Simulation summary

Crystal & Symmetry & Case & Method & Remark & Result & experiment \\
\hline
Na2TlInS4 & P2/m & Zn substituting for Tl, 1 in 4 & DFT-PBEsol & - & theoretical largest gap near E$_{F}$ 0.790 eV; theoretical E$_{LUMO}$ − E$_{HOMO}$ 0.000 eV & - \\
Tl$_{3}$ClBr$_{2}$ & C2/m & - & HISS & - & theoretical largest gap near E$_{F}$ 3.166 eV; theoretical E$_{LUMO}$ − E$_{HOMO}$ 3.166 eV & - \\
orthorhombic PVO$_{4}$ & Cmcm & - & HSEsol & not the ground state & theoretical largest gap near E$_{F}$ 2.720 eV; theoretical E$_{LUMO}$ − E$_{HOMO}$ 2.720 eV; largest local magnetic moment (spin contribution) 1.644 μB & ordered moment = 0.8 μB (for V, 2 K, neutron powder diffraction) \\
cotunnite HfO2 & Pnma & Sn substituting for Hf, 1 in 8 & DFT-HSE06 & - & theoretical largest gap near E$_{F}$ 4.365 eV; theoretical E$_{LUMO}$ − E$_{HOMO}$ 4.365 eV & undoped HfO2 (phase not stated): band gap = 5.68 eV (approximate value) \\
TaVO$_{5}$ & Pnma & - & MS-B86bl & - & theoretical largest gap near E$_{F}$ 2.405 eV; theoretical E$_{LUMO}$ − E$_{HOMO}$ 2.405 eV & - \\
Ag$_{3}$PS$_{4}$ & Pmn2$_{1}$ & gold incorporated on the phosphorus sublattice, 1 out of 4 & HSE12 & - & theoretical largest gap near E$_{F}$ 1.357 eV; theoretical E$_{LUMO}$ − E$_{HOMO}$ 0.472 eV & undoped Ag3PS4 (Pmn21): optical gap = 2.43 eV (at room temperature, by diffuse reflectance) \\
Cd$_{3}$S$_{2}$Te & P6$_{3}$mc & neutral sulfur monovacancy (site 2 of 2), cell size N$_{atoms}$ = 48 & HISS & - & theoretical largest gap near E$_{F}$ 1.177 eV; theoretical E$_{LUMO}$ − E$_{HOMO}$ 1.177 eV & - \\
ordered Mg$_{0.125}$Cd$_{0.125}$Hg$_{0.75}$S & P$\bar{4}$2m & - & N12-SX & - & theoretical largest gap near E$_{F}$ 1.106 eV; theoretical E$_{LUMO}$ − E$_{HOMO}$ 1.106 eV & - \\